| Crystal | Symmetry | Case | expt. | Functional | Cell volume per atom [Å³ per atom] |
|---|---|---|---|---|---|
| cubic Laves phase PuNi2 | Fd-3m | - | volume = 15.29 Å³/atom (diffraction) | DFT-r2SCAN | 14.9 |
| Zn0.75Mg0.25GeO3 | R-3 | random solid solution | - | DFT-r2SCAN | 9.8 |